Calculated properties

[AM05] GeC (P-6m2), sheet, 2 layers (remark: doubtful): ionization potential (IP) = 4.5 eV
[GGA-PBEsol] ordered Zr0.5Ti0.5O2 (P21/m), (010) face, slab thickness = 3.6 Å: ionization potential (IP) = 7.7 eV
[PBE+D3(BJ)] Bi2Sb2Se3Te3 (Cm), sheet, number of layers: 2 (remark: doubtful): ionization potential (IP) = 5.4 eV
[GGA-PBEsol] Ag2Se (Cmcm), (010) face, slab thickness = 3.9 Å: ionization potential (IP) = 5.2 eV
[GGA-PBEsol] O2Te (P43212), (001) face, slab thickness = 9.3 Å: ionization potential (IP) = 5.3 eV
[PBE+D3(BJ)] AgCuF4 (P21/c), sheet, layer number N = 1: ionization potential (IP) = 7.3 eV
[HSE06@PBE] CdZnTe2 (I-42d), (110) surface, 6.7 Å film: ionization potential (IP) = 5.7 eV
[GGA-PBE] ordered Hf0.5Ti0.5O2 (P21/m), (010) face, slab thickness = 7.3 Å (remark: doubtful: the cells may differ in a second way, such as a distortion that only some of them made, so their differences needn't come from the stated change): ionization potential (IP) = 7.4 eV
[HSE] As3Ga2In3P2 (R3m), (11-20) face, slab thickness = 6.2 Å: ionization potential (IP) = 5.5 eV
[GGA-PBE] rutile (O2Ti), (101) face, slab thickness = 12.5 Å: ionization potential (IP) = 6.6 eV [measured: O2Ti (P42/mnm): ionisation energy = 8.2 eV ((110) face)]
[HSE06@PBE] BiBrO, sheet: ionization potential (IP) = 7.8 eV
[GGA-PBE] Bi2GeSe2Te2, neutral V(Te) (6-fold site) in a sheet, cell size N_atoms = 28 (remark: doubtful): ionization potential (IP) = 5.1 eV